Computed values

We ran DFT (r2SCAN) on the Mo-Pt-Al compound MoPt9Al2 (P4/mmm) and found that its mean atomic volume is 14.9 Å³ per atom.
When niobium nickel phosphide (NbNi3P2) (Pm) is calculated with DFT (r2SCAN), the mean atomic volume is 12.1 Å³ per atom.
When NpTe (neptunium monotelluride) (Pm-3m) is calculated with r2SCAN+rVV10, the mean atomic volume is 28.0 Å³ per atom.
When Bi3AuS5 (C2/m) is calculated with r2SCAN+rVV10, the mean atomic volume is 25.1 Å³ per atom.
We ran DFT (r2SCAN) on K5Cd3F12 (P-62m) and found that its mean atomic volume is 17.0 Å³ per atom.
We ran r2SCAN+U on ZnCo4O8 (C2/m) and found that its mean atomic volume is 10.2 Å³ per atom.
When La5Sc (Cmmm) is calculated with DFT (r2SCAN), the mean atomic volume is 35.6 Å³ per atom.
When the La-Zn-Tl compound LaZnTl (P63/mmc) is calculated with DFT (r2SCAN), the mean atomic volume is 26.2 Å³ per atom.
When zinc tin fluoride (Zn3SnF8) (Cm) is calculated with DFT (r2SCAN), the mean atomic volume is 15.5 Å³ per atom.
When thallium manganese iodide (Tl3Mn2I8) (C2/m) is calculated with r2SCAN+U+rVV10, the mean atomic volume is 41.6 Å³ per atom.
When francium nickel cobalt fluoride (FrNiCoF6) (Imma) is calculated with r2SCAN+U, the mean atomic volume is 15.3 Å³ per atom.
When RhV3O9 (C2/c) is calculated with DFT (r2SCAN), the mean atomic volume is 15.1 Å³ per atom.
When indium iridium selenide (InIrSe3) (R-3) is calculated with r2SCAN+rVV10, the mean atomic volume is 24.4 Å³ per atom.
We ran r2SCAN+rVV10 on potassium barium bromide (K6BaBr8) (Fm-3m) and found that its mean atomic volume is 37.9 Å³ per atom.
We ran DFT (r2SCAN) on barium copper sulfide (BaCu2S2) (P-3m1) and found that its mean atomic volume is 20.1 Å³ per atom. In experiments on BaCu2S2 (Pnma), the volume is 19.67 Å³/atom (diffraction).
We ran r2SCAN+rVV10 on C7H8Cl3N4ORe (P-1) and found that its mean atomic volume is 11.8 Å³ per atom. In experiments on C7H8Cl3N4ORe (P-1), the volume is 12.35 Å³/atom (293 K, diffraction).